DFT results

According to r²SCAN, BaAuP in P63/mmc has a density of states within about 0.2 eV of the Fermi level of 0.077 states/eV per atom. According to DD-r2SCANH, YNbO4 in Cmc21 (on the lattice of LaNbO4) has a calculated band gap of 5.13 eV. Measurements on unstrained YNbO4 (C2/c) find an optical gap of 4.1 eV (absorbance spectrum). According to BLYP, Nb3In in Pm-3n has a volume of 19.7 Å³ per atom. Measurements on it find a volume of 18.64 Å³/atom (diffraction). According to BEEF-vdW, SrAgZnGa in R3m, No. 160 (remark: without LO-TO splitting) has a top optical phonon of 162 cm⁻¹. According to HSE06, AgZnSO4F in C2/c, No. 15 has a lowest optical phonon at the zone centre (negative if imaginary) of 18.92 cm⁻¹. At the r²SCAN level, RbLiMg3O4 in Cm, No. 8 shows a volume of 12.7 Å³ per atom. According to GGA-PBEsol, CaCu4P2 in R-3m, No. 166 has a volume of 14.3 Å³ per atom. According to HSE06, Pb3SnTe4 in R-3m, No. 166 has a calculated smallest direct gap of 0.915 eV. According to optB88-vdW, Au3Ag2In in P-6m2, No. 187 has an energy of formation of 0.03 eV per atom. At the HSE06 level, ordered CuZn2Ge0.5Si0.5 in P-6m2, No. 187 shows a volume of 15.2 Å³ per atom. At the r²SCAN level, Sc2FeRuIn2 in Amm2, No. 38 shows a calculated band gap of 0.28 eV. According to HSE06, AgAuCd2Ga2Te6 in P1, No. 1 has a calculated band gap of 0.44 eV. At the optPBE-vdW level, B2 RhAl in Pm-3m (-1% biaxial strain in the (111) plane) shows a volume of 13.4 Å³ per atom. At the PET-OMat-S (machine-learned potential) level, Mn2FeZn in P4/mmm, No. 123 (remark: doubtful: it relaxed to a cell whose proportions differ from the given one's by over 8%; without LO-TO splitting) shows a top optical phonon of 259 cm⁻¹. At the r²SCAN level, HfNbP2 in R3m shows a resistivity times mean free path, ρλ (in the basal plane) of 14.13 10⁻¹⁶ Ω m² and a resistivity times mean free path, ρλ (along c) of 11.18 10⁻¹⁶ Ω m². According to HSE06, W2NiAl3 in R-3m, No. 166 has a volume of 13.6 Å³ per atom. At the PET-OMat-S (machine-learned potential) level, ordered In0.5Ga0.25Al0.25Sb0.5P0.5 in P1, No. 1 shows a volume of 27.8 Å³ per atom. At the GGA-PBEsol level, TiTa2Ge2Si4 in C222, No. 21 shows an elastic Debye temperature of 538.2 K. According to HSE06, ordered Ba1.5Ca0.5BeN2 in Amm2, No. 38 has a density of 4.592 g/cm³, a mean distance to the nearest neighbour of 1.966 Å, a lattice constant a of 5.608 Å, a lattice constant b of 5.679 Å, a lattice constant c of 11.95 Å and a mean distance from Ba to its 5 nearest neighbours of 2.810 Å. According to r²SCAN, AgInRuH6 in P312 has an energy of formation of 0.08 eV per atom. According to SCAN, Al3As2Sb in P31m, No. 157 (on the lattice of Ga3As2Sb) has a calculated smallest direct gap of 1.302 eV. At the optB88-vdW level, CaAgRhH6 in F-43m, No. 216 (remark: doubtful) shows a hole mass (harmonic mean over directions) of 1.252 m_e. At the HSE06 level, K2CaCdSb2 in P-4m2, No. 115 shows a lowest optical phonon at the zone centre (negative if imaginary) of 72.39 cm⁻¹. At the r2SCAN+D3(BJ) level, α-Bi2SeO5 in Aem2 (+3% biaxial strain in the (001) plane) (remark: without LO-TO splitting) shows a top optical phonon of 814 cm⁻¹. At the GGA-PBEsol level, Si7C in Pmm2, No. 25 (+1.2% uniaxial strain along [010]) shows a lowest optical phonon at the zone centre (negative if imaginary) of 124.7 cm⁻¹. According to GW (G0W0 from PBE), SrNiF6 in R-3, No. 148 has a calculated smallest direct gap of 4.723 eV. At the r²SCAN level, CuPt-type In0.5Al0.5P shows a volume of 23.0 Å³ per atom. According to MACE-MPA-0 (machine-learned potential), TaTi2C in P63/mmc, No. 194 (remark: doubtful: the cell is unstable against strain in DFT) has an elastic constant C44 of 10.24 GPa, a Poisson's ratio (Hill average) of 0.439, a longitudinal speed of sound in a polycrystal of 5.012 km/s, a transverse speed of sound in a polycrystal of 1.658 km/s and an elastic Debye temperature of 232.6 K. At the optB88-vdW level, Ta2VCo2Ni in C2/m (remark: doubtful: it includes the strain energy of another functional's geometry) shows an energy of formation of -0.26 eV per atom. According to r2SCAN+rVV10, ZrPtS3Te in P3m1, No. 156 has a density of states within about 0.2 eV of the Fermi level of 0.169 states/eV per atom. According to SevenNet-0 (machine-learned potential), ordered CrTe1.25Se0.75 in R3, No. 146 has a bulk modulus of 46 GPa. At the HSE06 level, SnPb2SiO8 in C2/m shows a calculated band gap of 1.33 eV.